Computed values

| Crystal | Symmetry | Case | Theory | Remark | Result | experimental value |
|---|---|---|---|---|---|---|
| Li2CdAl intermetallic | No. 51 | - | r2SCAN meta-GGA | - | total magnetic moment per atom 0.00 μ_B/atom | - |
| BaCa3La2Sb2O12 | P1 | - | r2SCANh, of the electrons alone, at long wavelengths | - | birefringence 0.024; index of refraction (n) 1.929 | - |
| zinc-blende ZnSe | F-43m | - | evGW0 | - | calculated VBM–CBM gap 2.93 eV | band gap 2.7 eV (p-type) |
| AgRhTe4 (silver rhodium telluride) | No. 10 | - | r2SCAN meta-GGA | - | heat of formation -0.24 eV/atom | - |
| Ca4PdO6 | R-3c | - | r2SCAN+rVV10 | - | density 4.38 g/cm^3; decomposition energy (negative if stable) -11 meV per atom; E_coh 5.37 eV/atom | - |
| Sc2Ti2O7 (scandium titanium oxide) | No. 12 | - | DD-r2SCANH | - | energy by which the lowest direct gap exceeds the band gap with the DD-r2SCANH functional 0.13 eV | - |
| Ba3Sr4O7 (barium strontium oxide) | No. 166 | - | r2SCAN meta-GGA | - | total magnetic moment per atom 0.00 μ_B/atom | - |
| KAlSb4 (potassium aluminum antimonide) | No. 62 | - | AMSET without the carriers' screening of phonons (r2SCAN's bands fitted to HSE06's, with spin-orbit coupling) | - | AMSET thermopower at n = 10¹⁹ cm⁻³ and T = 600 K -240 μV/K; Fröhlich scattering rate for electrons in the pristine material at 600 K 37.3 per ps; fraction of electron scattering due to polar phonons in the pure crystal at 600 K 85 %; electrical conductivity at an electron concentration of 10¹⁹ cm⁻³ and 600 K (AMSET) 234 S/cm | - |
| ZnAlAsS | No. 31 | - | r2SCANh | without LO-TO splitting | ω_max(Γ) 407 cm⁻¹ | - |
| Na4CuO3 (sodium copper oxide) | No. 9 | start: r²SCAN | spin-polarised G0W0@r2SCAN (with r2SCAN+U's spin-orbit coupling added) | - | fundamental gap from one-shot GW on top of r2SCAN with SOC included 2.94 eV; exchange splitting of the conduction band edge from G0W0 on top of r2SCAN including spin-orbit coupling 0.20 eV | - |
| Rb2NiO2 (rubidium nickel oxide) | No. 139 | - | r2SCAN+U | - | volume per atom 22.6 A^3/atom | volume 22.82 Å³/atom (diffraction) |
| NaTaB4 (sodium tantalum boride) | No. 191 | - | r2SCAN meta-GGA | - | density 6.68 g/cm^3; decomposition energy (negative if stable) 2 meV per atom; E_coh 6.07 eV/atom; electronic DOS g(EF) 0.08 per eV per atom | - |
| SrO | Pm-3m | - | QSGW with the vertex | - | Eg (QSGW with vertex corrections) 5.94 eV; vertex-corrected QSGW direct band gap 5.99 eV | SrO (Fm-3m): band gap 5.7 eV; SrO (phase not stated): smallest direct gap 5.79 eV (2 K, at X) |
| dolomite-type MgSn(BO3)2 | - | - | AMSET without the carriers' screening of phonons (r2SCAN's bands fitted to HSE06's, with spin-orbit coupling) | - | n-type carrier mobility at 900 K computed with AMSET 4 cm²/(V s); maximum n-type power factor at 900 K (AMSET) 2.0 μW/(cm K²); AMSET thermopower at n = 10¹⁹ cm⁻³ and T = 900 K -379 μV/K; peak n-type ZT at 900 K with an assumed lattice thermal conductivity 0.16; μe (AMSET, 900 K, second-best axis) 5 cm²/(V s); Fröhlich scattering rate for electrons in the pristine material at 900 K 587.5 per ps | - |
| NbIrGe (niobium iridium germanide) | No. 62 | - | r2SCAN meta-GGA | - | total magnetic moment per atom 0.00 μ_B/atom | - |
| AgCdSeF | No. 51 | - | r2SCAN meta-GGA | - | volume per atom 20.4 A^3/atom | - |
| Bi12HfO20 | I23 | - | r2SCANh | - | calculated Eg^dir 3.92 eV; calculated E_gap with SO coupling 3.18 eV; density 9.29 g/cm^3; decomposition energy (negative if stable) 28 meV per atom | - |
| Ta3Ni2Si | Fd-3m | - | r2SCAN meta-GGA | - | G 76 GPa; modulus of elasticity in tension 204 GPa | - |
| Y2TeS2 | No. 164 | - | HSE06+D3 | - | calculated VBM–CBM gap 2.38 eV | - |
| chalcopyrite CdSnP2 | - | - | r2SCAN meta-GGA | - | volume per atom 25.5 A^3/atom | - |
| GeSe | No. 160 | temperature: 300, grain: 20 | Boltzmann equation in PET-MAD, on a structure that the potential relaxed and DFT didn't | - | isotropic average of the lattice thermal conductivity κl at 300 K from MLP-based BTE calculations 3.80 W m-1 K-1; maximum directional lattice thermal conductivity κ_lat at T = 300 K (BTE with MLIP force constants) 4.59 W m-1 K-1; lowest directional lattice thermal conductivity at 300 K from the Boltzmann transport equation with a machine-learning interatomic potential 2.21 W m-1 K-1; κL anisotropy (max/min) at 300 K from the phonon BTE with an ML potential 2.07; κL,avg (300 K, isotopically pure, BTE, MLIP) 3.89 W m-1 K-1; average phonon broadening relative to mode frequency at 300 K from the BTE with a machine-learning force field 2.40 % | GeSe (Pnma): thermal conductivity 2.2 W/(m K) (polycrystal, 300 K) |
| DyNi2Ga intermetallic | No. 62 | - | r2SCAN meta-GGA | - | G 37 GPa; modulus of elasticity in tension 100 GPa | - |
| Mg2Si2SbP3 | C2 | - | r2SCAN meta-GGA | - | density 2.90 g/cm^3; decomposition energy (negative if stable) 66 meV per atom; E_coh 3.57 eV/atom | - |
| RbHfF5 (rubidium hafnium fluoride) | No. 64 | (001)-oriented surface | r2SCAN meta-GGA | - | surface energy σ 0.32 J/m2 | - |